Calculated properties

When HfO6RuSr2 in I4/m, #87 is calculated with LDA, the mean atomic volume is 12.4 Å³ per atom.
We ran GGA-PBEsol on simple cubic tin and found that its mean atomic volume is 27.9 Å³ per atom. Experiment gives Sn (I41/amd) a volume of 27.05 Å³/atom (diffraction).
We ran r²SCAN on KLaO6Ti2 in Amm2, #38 and found that its mean atomic volume is 11.9 Å³ per atom.
We ran MACE-MPA-0 (machine-learned potential) on ScInAlN3 in P3m1 (-0.75% biaxial strain in the (10-10) plane) and found that its mean atomic volume is 10.9 Å³ per atom.
We ran GGA-PBEsol on MoNbPt2 in Pm, #6 and found that its mean atomic volume is 15.5 Å³ per atom.
We ran r2SCAN+rVV10 on monoclinic indium monoselenide in C2/m, #12 and found that its mean atomic volume is 26.8 Å³ per atom.
When Se4SnV in P2/m, #10 (under uniaxial strain of -3% in the [010] direction) is calculated with rVV10, the mean atomic volume is 23.9 Å³ per atom.
We ran GGA-PBEsol on orthorhombic BaBr2 in Pnma (at 8 GPa) and found that its mean atomic volume is 27.1 Å³ per atom. Experiment gives BaBr2 (Pnma) at ambient pressure a volume of 33.90 Å³/atom (diffraction).